Calculated properties

At the rVV10 level, WTe3O12 (space group Pmm2) (remark: without LO-TO splitting) shows a maximum zone-center phonon frequency (no LO-TO splitting) of 948 cm-1.
At the EAM (force field) level, L12-ordered Fe3Au (remark: without LO-TO splitting) shows a maximum zone-center phonon frequency (no LO-TO splitting) of 223 cm-1.
According to PET-OMat-S+D3(BJ) (machine-learned potential), diphosphorus triselenide (P2Se3) (space group R-3m) (remark: without LO-TO splitting) has a maximum zone-center phonon frequency (no LO-TO splitting) of 355 cm-1.
At the GFN1-xTB (tight binding) level, Ge5Si3 (space group P3m1) (+1.5% (0001) biaxial strain) (remark: without LO-TO splitting) shows a maximum zone-center phonon frequency (no LO-TO splitting) of 318 cm-1.
At the PBEsol level, YLu2F9 (space group P-3m1) (remark: without LO-TO splitting) shows a maximum zone-center phonon frequency (no LO-TO splitting) of 579 cm-1.
At the PBEsol level, HgMgSeTe (space group R3m) (remark: without LO-TO splitting) shows a maximum zone-center phonon frequency (no LO-TO splitting) of 248 cm-1.
At the SevenNet-l3i5 (machine-learned potential) level, beta-cobalt aluminide (remark: without LO-TO splitting) shows a maximum zone-center phonon frequency (no LO-TO splitting) of 299 cm-1.
According to EAM (force field), L10 NiFe (-1.6% [001] uniaxial strain) (remark: without LO-TO splitting) has a maximum zone-center phonon frequency (no LO-TO splitting) of 302 cm-1.
According to PET-OMat-S (machine-learned potential), V2Al (space group P4_2/mnm) (remark: without LO-TO splitting) has a maximum zone-center phonon frequency (no LO-TO splitting) of 451 cm-1.
According to PBEsol, TiSi3O8 (space group Cmmm) (remark: without LO-TO splitting) has a maximum zone-center phonon frequency (no LO-TO splitting) of 896 cm-1.
According to PBEsol, B20 cobalt monosilicide (space group P2_13) (+1% equibiaxial strain in (001), other strain components zero) (remark: without LO-TO splitting) has a maximum zone-center phonon frequency (no LO-TO splitting) of 428 cm-1. Experiment gives unstrained CoSi (P213) a highest zone-centre phonon of 420 cm⁻¹ (single crystal, infrared reflectivity).
At the LDA level, RuTi (space group Pm-3m) (keeping the RuZr lattice) (remark: without LO-TO splitting) shows a maximum zone-center phonon frequency (no LO-TO splitting) of 134 cm-1.
According to PET-OMat-S (machine-learned potential), zinc-blende indium(III) antimonide (-2% (111) biaxial strain) (remark: without LO-TO splitting) has a maximum zone-center phonon frequency (no LO-TO splitting) of 168 cm-1. In the lab, unstrained InSb (F-43m) shows a highest zone-centre phonon of 179.5 cm⁻¹ (300 K, THz-TDS and far-FTIR reflectivity).
According to LDA, lead monoxide (PbO) (space group Pmn2_1) (-0.8% (010) biaxial strain) (remark: doubtful; without LO-TO splitting) has a maximum zone-center phonon frequency (no LO-TO splitting) of 416 cm-1.
At the r2SCAN level, wurtzite InN (space group P63mc) (-0.75% uniaxial strain along [1-100]) (remark: without LO-TO splitting) shows a maximum zone-center phonon frequency (no LO-TO splitting) of 573 cm-1. As measured, InN (F-43m) has a highest zone-centre phonon of 457 cm⁻¹ (film, Raman scattering).
According to PBEsol, D019 trititanium aluminide (-2.25% equibiaxial strain in (0001), other strain components zero) (remark: without LO-TO splitting) has a maximum zone-center phonon frequency (no LO-TO splitting) of 353 cm-1.
According to PBE, wurtzite ZnS (space group P63mc) (remark: without LO-TO splitting) has a maximum zone-center phonon frequency (no LO-TO splitting) of 321 cm-1. Experiment gives ZnS (F-43m) a highest zone-centre phonon of 278 cm⁻¹ (at 16 K, by Raman scattering).
At the PET-OMAD-S (machine-learned potential) level, Hf2ZrNbN4 (space group Cmmm) (remark: without LO-TO splitting) shows a maximum zone-center phonon frequency (no LO-TO splitting) of 560 cm-1.
At the PBE level, Li6PBi (space group P-6m2) (+0.75% biaxial strain in the (0001) plane) (remark: without LO-TO splitting) shows a maximum zone-center phonon frequency (no LO-TO splitting) of 469 cm-1.
At the r2SCAN level, Nb2CPb (space group P6_3/mmc) (remark: without LO-TO splitting) shows a maximum zone-center phonon frequency (no LO-TO splitting) of 618 cm-1.
According to PBEsol, cubic barium tin oxide (space group Pm-3m) (remark: without LO-TO splitting) has a maximum zone-center phonon frequency (no LO-TO splitting) of 617 cm-1. Experiment gives it a highest zone-centre phonon of 723 cm⁻¹ (cubic perovskite, single crystal, LO3 mode, flux-grown, far-IR spectroscopy).
At the PW91 level, CeMg (space group Pm-3m) (+1.6% uniaxial strain along [001]) (remark: without LO-TO splitting) shows a maximum zone-center phonon frequency (no LO-TO splitting) of 214 cm-1.
At the r2SCAN level, LuYAl2O6 (space group Imm2) (remark: without LO-TO splitting) shows a maximum zone-center phonon frequency (no LO-TO splitting) of 776 cm-1.
At the PBE level, t-zirconium dioxide (remark: without LO-TO splitting) shows a maximum zone-center phonon frequency (no LO-TO splitting) of 621 cm-1. As measured, ZrO2 (P42/nmc) has a highest zone-centre phonon of 648 cm⁻¹ (tetragonal, powder, Raman spectroscopy).
At the MACE-MPA-0 (machine-learned potential) level, ThAl2 (space group P6/mmm) (remark: without LO-TO splitting) shows a maximum zone-center phonon frequency (no LO-TO splitting) of 382 cm-1.
At the GFN1-xTB (tight binding) level, HfTi3Se8 (space group P-43m) (remark: without LO-TO splitting) shows a maximum zone-center phonon frequency (no LO-TO splitting) of 195 cm-1.
According to LDA, a sheet of VTe2 (on the lattice of TaTe2) (remark: without LO-TO splitting) has a maximum zone-center phonon frequency (no LO-TO splitting) of 286 cm-1.
At the MACE-MPA-0 (machine-learned potential) level, ScPb2TaO6 (space group Amm2) (+1% [001] uniaxial strain) (remark: without LO-TO splitting) shows a maximum zone-center phonon frequency (no LO-TO splitting) of 713 cm-1. Experimentally, unstrained ScPb2TaO6 (Fm-3m) has a highest zone-centre phonon of 823 cm⁻¹ (single crystal, Raman scattering).
At the WC level, ZrTiN2 (space group P4/mmm) (remark: without LO-TO splitting) shows a maximum zone-center phonon frequency (no LO-TO splitting) of 580 cm-1.
According to PBE, ZnHgSeTe (space group P3m1) (remark: without LO-TO splitting) has a maximum zone-center phonon frequency (no LO-TO splitting) of 164 cm-1.
At the r2SCAN level, LaTaO4 (space group P2/c) (-1% uniaxial strain along [001]) (remark: without LO-TO splitting) shows a maximum zone-center phonon frequency (no LO-TO splitting) of 793 cm-1. Measurements on unstrained LaTaO4 (P21/c) find a highest zone-centre phonon of 832 cm⁻¹ (polycrystal, 97.5% dense, infrared reflectivity fit).
At the PET-MAD-S 1.6+D3(BJ) (machine-learned potential) level, ZrSnS4 (space group P2/m) (remark: without LO-TO splitting) shows a maximum zone-center phonon frequency (no LO-TO splitting) of 346 cm-1.